DFT results

compound, space group, system, functional, remark, result, measured
NbHf₂O₆, P-3m1, -1.5% equibiaxial strain in (0001), MACE-MPA-0 (machine-learned potential), -, E_strain 3.997 meV per atom; average in-plane stress (tensile positive) -3.902 GPa, -
ZrHfGe₂O₈, C222, -, DFT-r2SCAN, -, cell volume per atom 12.3 Å3/atom, -
Ti3VO8, C2/m, +3% uniaxial strain along [010], DFT-PBEsol, -, longest center-to-vertex distance in the Ti coordination polyhedron 1.970 Å; average strain perpendicular to the loading direction -1.028 %, -
columbite TiO₂, -, -, DFT-PBE, -, computed band-gap energy 2.69 eV, "TiO2 (Pbcn): optical gap = 3.18 eV (nanostructure, roughly, taken as an indirect gap, at an unstated temperature, by EELS and diffuse reflectance, on a nanocrystalline powder)"
antifluorite Li2Te, Fm-3m, -, PET-OMat-S+D3(BJ) (machine-learned potential), -, cell volume per atom 21.2 Å3/atom, volume = 22.93 Å³/atom (diffraction)
MnSSe, P2/m, -, DFT (LDA), doubtful: it includes the strain energy of another functional's geometry, ΔEf -0.49 eV atom⁻¹, -
Ti2Ni, Fd-3m, +2.4% uniaxial strain along [001], DFT-PBE, -, computed band-gap energy 0.00 eV, -
Pd₆GeSi₂, P-62m, +3% equibiaxial strain in (0001), DFT-r2SCAN, -, εzz (z normal to the (0001) plane) -5.307 %, -
Al₃GaO₆, Cm, -, DFT-PBE, -, cell volume per atom 9.9 Å3/atom, -
w-InN, -, -, PBE+D3, -, cell volume per atom 16.0 Å3/atom, volume = 15.39 Å³/atom (diffraction)
cristobalite-type BPO4, I-4, -1% uniaxial strain along [110], MACE-MPA-0 (machine-learned potential), -, E_strain 0.333 meV per atom; uniaxial tensile stress (negative in compression) -0.945 GPa, -
TaVSiN, R3m, at 1.5 GPa, DFT-PBE, -, cell volume per atom 12.6 Å3/atom, -
AlGaCu₂O₄, P2/m, -, GW (G0W0 from PBE), -, computed band-gap energy 2.61 eV, "CuAl0.5Ga0.5O2 (alloy, R-3m): band gap = 2.84 eV (optical absorption)"
AlFeLa₂O₆, Fm-3m, -, RPBE, -, net spin moment 0.10 μB/atom, -
ReW, Cmmm, -, DFT-PBE, -, transverse wave speed cT in a polycrystalline solid 2.660 km s⁻¹; Debye temperature ΘD from the average sound velocity 355.0 K, "W0.50Re0.50 (alloy, D8b (sigma), P42/mnm): Debye temperature = 327 K (calorimetric, low-temperature limit)"
AuNi₄Co₂Fe, Pmm2, +1% equibiaxial strain in (100), MACE-MPA-0 (machine-learned potential), -, cell volume per atom 12.1 Å3/atom, -
AlNb₃N₄, Pm-3m, -, DFT-r2SCAN, -, cell volume per atom 10.6 Å3/atom, -
VMnLiF₆, P4₂nm, -, DFT-PBEsol, -, cell volume per atom 11.5 Å3/atom, "volume = 11.72 Å³/atom (293 K, diffraction)"
ε-V₄Ag₂O₁₁, -, "ε_[001] = -1.5%, uniaxial", DFT-PBE, doubtful, electron effective mass m* 1.38 m_e, -
AlScN₂, R-3m, -, DFT-PBE, -, minimum optical phonon frequency ω_min at the Γ point (imaginary modes negative) 205.3 cm⁻¹; average electronic part of the relative permittivity 8.036; static refractive index n(0) averaged over directions 2.835; optical birefringence (extraordinary minus ordinary) -0.024, -
AlSc₆YN₈, Pmm2, under +4.5% shear between [001] and [100], DFT-PBE, -, E_strain 8.526 meV per atom; τ 5.243 GPa, -
MnMgO₂, R-3m, -, DFT (LDA), not the ground state, largest atomic spin magnetic moment 4.461 Bohr magnetons, -
Pb₂SeSO₆, Pm, -, DFT-PBE, -, cell volume per atom 16.1 Å3/atom, -
Al₄PSb₃, P-4m2, -, DFT-r2SCAN, -, cell volume per atom 27.0 Å3/atom, -
Fe₂BiAlO₆, R3, constrained to the TiBiFe₂O₆ lattice, DFT-r2SCAN, -, largest atomic spin magnetic moment 3.976 Bohr magnetons, -
auricupride (Cu₃Au), -, -, DFT-PBE, -, "DOS within ~0.2 eV of EF 0.271 states/eV per atom; average electron speed at the Fermi level 8.622 10⁵ m/s; Drude plasma energy ħω_p averaged over directions 7.346 eV; product of resistivity and electron mean free path, averaged over directions 9.244 10⁻¹⁶ Ω m²", -
Ni₃PtGe₄, Pm, -, DFT-PBEsol, -, ΔEf -0.41 eV atom⁻¹, -
NaBrF, I4/mmm, at 1.5 GPa, DFT (LDA), -, relative volume change -3.659 %, -
Cd₂Pt₂VCr, R3m, -, DFT-PBE, not the ground state, ΔEf 0.15 eV atom⁻¹, -
ZnCdMgO₃, P3m1, -, WC, doubtful, directional harmonic mean hole mass ⟨1/mh*⟩⁻¹ 1.098 m_e, -
Ge3Si3N8, P-6, -2% biaxial strain in the (0001) plane, DFT-PBEsol, -, E_strain 13.49 meV per atom; average in-plane stress (tensile positive) -9.492 GPa, -
Ca2Hf2SiCl5, Immm, -, PET-OMAD-S (machine-learned potential), -, arithmetic mean of the Voigt and Reuss shear moduli 18.83 GPa; Young's modulus E in the Hill approximation 49.35 GPa, -